Calculated properties

BLYP run on cubic potassium cadmium fluoride finished: volume per atom = 18.3 Å³ per atom [experiment: KCdF3 (Pnma): volume = 16.13 Å³/atom (diffraction)]
PBE+D3(BJ) run on orthorhombic boron phosphate (BPO4) (space group I222) (remark: doubtful) finished: hole effective mass (harmonic mean over directions) = 3.506 m_0
r2SCAN meta-GGA run on monoclinic soda ash (Na2CO3) (space group C2/m) finished: volume per atom = 11.2 Å³ per atom [experiment: volume = 11.52 Å³/atom (diffraction)]
MACE-MPA-0 (machine-learned potential) run on W6PtAl (space group Pm-3) finished: formation energy from the elements = -0.05 eV per atom